Simulation summary

Experimentally, Li2S (Fm-3m) has a density of 1.63 g/cm³ (fluorite, X-ray) and a = 5.72 Å (anti-fluorite, 298 K).
Task: estimate the DFT-PBE result for antifluorite Li2S.
Answer: density 1.642 g/cm³, mean distance to the closest neighbouring atom 2.471 Å, lattice parameter a 5.706 Å and average of the 8 shortest interatomic distances from the S site 2.471 Å

Task: estimate the DFT (r2SCAN) result for SiSn (F-43m).
Answer: density 4.474 g/cm³, mean distance to the closest neighbouring atom 2.606 Å, lattice parameter a 6.018 Å and minimum distance from Sn to any other atom 2.606 Å

In experiments on ZnGeN2 (Pna21), a = 5.467, b = 6.446, c = 5.191 Å (powder XRD, on the paper's own axes).
Q: What does DFT-PBEsol give for orthorhombic ZnGeN2 (Pna21)?
A: The density is 6.085 g/cm³, the mean distance to the closest neighbouring atom is 1.899 Å, the lattice parameter a is 5.447 Å, the lattice parameter b is 6.412 Å, the lattice parameter c is 5.189 Å and the average of the 4 shortest interatomic distances from the Ge site is 1.865 Å.

Experimentally, NbCo2 (Fd-3m) has a = 6.777 Å (MgCu2 type).
Q: What does DFT-PBEsol give for NbCo2 (Fd-3m)?
A: The density is 9.581 g/cm³, the mean distance to the closest neighbouring atom is 2.481 Å, the lattice parameter a is 6.636 Å and the average of the 16 shortest interatomic distances from the Nb site is 2.782 Å.

Task: estimate the PBE+D3(BJ) result for TaReS3Te (P3m1).
Answer: density 8.279 g/cm³, mean distance to the closest neighbouring atom 2.481 Å, lattice parameter a 3.353 Å, lattice parameter c 12.17 Å and average of the 6 shortest interatomic distances from the Re site 2.407 Å

Q: What does DFT-PBEsol give for Ta2MoHg (Fm-3m)?
A: The density is 15.68 g/cm³, the mean distance to the closest neighbouring atom is 2.829 Å, the lattice parameter a is 6.534 Å and the average of the 8 shortest interatomic distances from the Hg site is 2.829 Å.

In experiments on CdSe (wurtzite, P63mc), the density is 5.6738 g/cm³ (298 K, X-ray density).
Task: estimate the rev-vdW-DF2 result for CdSe (Cmcm).
Answer: density 6.339 g/cm³, mean distance to the closest neighbouring atom 2.764 Å, lattice parameter a 3.915 Å, lattice parameter b 12.92 Å, lattice parameter c 3.965 Å and average of the 5 shortest interatomic distances from the Cd site 2.809 Å

Q: What does DFT-PBEsol give for GaAl4Sb5 (Imm2)?
A: The density is 4.472 g/cm³, the mean distance to the closest neighbouring atom is 2.663 Å, the lattice parameter a is 4.360 Å, the lattice parameter b is 21.77 Å, the lattice parameter c is 6.151 Å and the average of the 4 shortest interatomic distances from the Sb site is 2.667 Å.

In the lab, ZnAg (Pm-3m) shows a = 3.162 Å (CsCl type (B2)).
Q: What does DFT-PBE give for CsCl-type ZnAg?
A: The density is 8.914 g/cm³, the mean distance to the closest neighbouring atom is 2.757 Å, the lattice parameter a is 3.184 Å and the average of the 8 shortest interatomic distances from the Zn site is 2.757 Å.

Task: estimate the DFT-PBEsol result for NaCuTiN2 (P-4m2).
Answer: density 3.921 g/cm³, mean distance to the closest neighbouring atom 2.109 Å, lattice parameter a 3.531 Å, lattice parameter c 5.515 Å and average of the 10 shortest interatomic distances from the Na site 2.975 Å

Q: What does DFT-PBE give for Ga3AsSb2 (P3m1)?
A: The density is 5.224 g/cm³, the mean distance to the closest neighbouring atom is 2.591 Å, the lattice parameter a is 4.279 Å, the lattice parameter c is 21.16 Å and the average of the 4 shortest interatomic distances from the Ga site is 2.630 Å.

In the lab, SiC (P63mc) shows a density of 3.217 g/cm³ (green abrasive grain, 99.5% SiC).
Q: What does DFT-PBE give for SiC (Cm)?
A: The density is 3.078 g/cm³, the mean distance to the closest neighbouring atom is 1.801 Å, the lattice parameter a is 10.50 Å, the lattice parameter b is 3.027 Å, the lattice parameter c is 7.870 Å and the lattice parameter β (conventional cell) is 120.2 °.

Q: What does DFT-PBEsol give for Pd2IrNiGe2 (P-6m2)?
A: The density is 12.14 g/cm³, the mean distance to the closest neighbouring atom is 2.489 Å, the lattice parameter a is 4.159 Å, the lattice parameter c is 5.562 Å and the average of the 3 shortest interatomic distances from the Ir site is 2.401 Å.

Q: What does DFT (r2SCAN) give for Hf3SnO8 (P-4m2)?
A: The density is 9.757 g/cm³, the mean distance to the closest neighbouring atom is 2.040 Å, the lattice parameter a is 3.561 Å, the lattice parameter c is 10.50 Å and the average of the 4 shortest interatomic distances from the Sn site is 2.046 Å.

Experimentally, PtO2 (P42/mnm) has a = 4.485, c = 3.13 Å (powder). Experimentally, PtO2 (P-3m1) has a density of 10.2 g/cm³.
Q: What does DFT-PBEsol give for rutile PtO2?
A: The density is 11.53 g/cm³, the mean distance to the closest neighbouring atom is 1.979 Å, the lattice parameter a is 4.519 Å, the lattice parameter c is 3.203 Å and the average of the 6 shortest interatomic distances from the Pt site is 2.000 Å.

Measurements on MnF2 (P42/mnm) find a density of 3980 kg/m³ (tetragonal, 298 K) and a = 4.873, c = 3.31 Å (tetragonal, distorted rutile).
Task: estimate the DFT-PBE result for rutile MnF2 (P4_2/mnm).
Answer: density 3.815 g/cm³, mean distance to the closest neighbouring atom 2.119 Å, lattice parameter a 4.936 Å, lattice parameter c 3.320 Å and average of the 6 shortest interatomic distances from the Mn site 2.142 Å

When PbF2 (Fm-3m) is measured, the density is 7.79 g/cm³ (fluorite, single crystal, 300 K, X-ray density) and a = 5.925 Å (fluorite).
Task: estimate the DFT-PBEsol result for PbF2 (Fm-3m).
Answer: density 7.958 g/cm³, mean distance to the closest neighbouring atom 2.552 Å, lattice parameter a 5.893 Å and average of the 8 shortest interatomic distances from the Pb site 2.552 Å

Task: estimate the DFT-PBE result for ScCoGa5 (P4/mmm).
Answer: density 6.587 g/cm³, mean distance to the closest neighbouring atom 2.575 Å, lattice parameter a 4.146 Å, lattice parameter c 6.637 Å and average of the 12 shortest interatomic distances from the Sc site 2.904 Å

When NaVO2 (R-3m) is measured, a = 3.01, c = 16.07 Å (α-NaFeO2 type, approximate, recalculated lattice parameters).
Task: estimate the DFT-PBEsol result for alpha-NaVO2 (remark: not the ground state).
Answer: density 4.309 g/cm³, mean distance to the closest neighbouring atom 2.107 Å, lattice parameter a 2.956 Å, lattice parameter c 16.18 Å and average of the 3 shortest interatomic distances from the O site 2.029 Å

Task: estimate the DFT-PBE result for MgCr4O8 (F-43m) (+1% equibiaxial strain in (001)).
Answer: density 4.091 g/cm³, mean distance to the closest neighbouring atom 1.950 Å, minimum distance from O to its nearest neighbors 1.926 Å, longest O bond length in the first coordination shell 2.014 Å and ε_⊥ (normal to the (001) plane) -1.079 %

Q: What does rev-vdW-DF2 give for MoReTe4 (P-6m2)?
A: The density is 8.585 g/cm³, the mean distance to the closest neighbouring atom is 2.718 Å, the lattice parameter a is 3.593 Å, the lattice parameter c is 13.71 Å and the average of the 3 shortest interatomic distances from the Te site is 2.718 Å.

Task: estimate the DFT (LDA) result for AlGa3As4 (Cm) (Cm order with 46% unlike pairs).
Answer: density 4.981 g/cm³, mean distance to the closest neighbouring atom 2.435 Å, lattice parameter a 13.09 Å, lattice parameter b 7.940 Å, lattice parameter c 9.492 Å and lattice parameter β (conventional cell) 133.6 °

Task: estimate the DFT-PBEsol result for GaInO3 (Cm).
Answer: density 6.417 g/cm³, mean distance to the closest neighbouring atom 1.944 Å, lattice parameter a 12.52 Å, lattice parameter b 3.230 Å, lattice parameter c 6.026 Å and lattice parameter β (conventional cell) 98.97 °

As measured, Nd2NiO4 (I4/mmm) has a = 3.81, c = 12.31 Å (K2MgF4 type).
Task: estimate the DFT-PBEsol result for Nd2NiO4 (I4/mmm).
Answer: density 7.849 g/cm³, mean distance to the closest neighbouring atom 2.125 Å, lattice parameter a 3.830 Å, lattice parameter c 11.86 Å and average of the 4 shortest interatomic distances from the Ni site 1.915 Å

Experiment gives CdTe (F-43m) a density of 5.85 g/cm³ (polycrystal, hot-pressed) and a = 6.481 Å (cubic).
Q: What does DFT (r2SCAN) give for sphalerite-type CdTe?
A: The density is 5.702 g/cm³, the mean distance to the closest neighbouring atom is 2.831 Å, the lattice parameter a is 6.539 Å and the average of the 4 shortest interatomic distances from the Te site is 2.831 Å.

Task: estimate the DFT (r2SCAN) result for MgCdPbGeO6 (R3).
Answer: density 7.349 g/cm³, mean distance to the closest neighbouring atom 1.982 Å, lattice parameter a 5.314 Å, lattice parameter c 14.21 Å and average of the 6 shortest interatomic distances from the Pb site 2.211 Å

Task: estimate the DFT-PBE result for Zn2SSe (R-3m).
Answer: density 5.585 g/cm³, mean distance to the closest neighbouring atom 2.599 Å, lattice parameter a 3.695 Å, lattice parameter c 18.25 Å and average of the 6 shortest interatomic distances from the Zn site 2.620 Å

Task: estimate the DFT-PBEsol result for Zn5S2SeTe2 (R3m).
Answer: density 5.181 g/cm³, mean distance to the closest neighbouring atom 2.423 Å, lattice parameter a 4.036 Å, lattice parameter c 49.42 Å and average of the 4 shortest interatomic distances from the Zn site 2.476 Å

Measurements on NaBO2 (hexagonal, R-3c) find a density of 2.464 g/cm³.
Task: estimate the DFT-PBEsol result for NaBO2 (P2_1/c).
Answer: density 2.081 g/cm³, mean distance to the closest neighbouring atom 1.588 Å, lattice parameter a 6.143 Å, lattice parameter b 4.479 Å, lattice parameter c 8.086 Å and lattice parameter β (conventional cell) 109.2 °

Q: What does DFT-PBE give for ZrVCSn (Pmm2)?
A: The density is 5.962 g/cm³, the mean distance to the closest neighbouring atom is 2.229 Å, the lattice parameter a is 3.093 Å, the lattice parameter b is 3.199 Å, the lattice parameter c is 7.681 Å and the average of the 2 shortest interatomic distances from the Zr site is 2.880 Å.

Q: What does DFT (r2SCAN) give for Ca3ZnS4 (Pm-3m)?
A: The density is 3.002 g/cm³, the mean distance to the closest neighbouring atom is 2.789 Å, the lattice parameter a is 5.579 Å and the average of the 6 shortest interatomic distances from the S site is 2.789 Å.

Task: estimate the DFT-PBEsol result for Fe3AlSi (Pm-3m).
Answer: density 5.263 g/cm³, mean distance to the closest neighbouring atom 2.234 Å, lattice parameter a 4.126 Å and average of the 6 shortest interatomic distances from the Si site 2.063 Å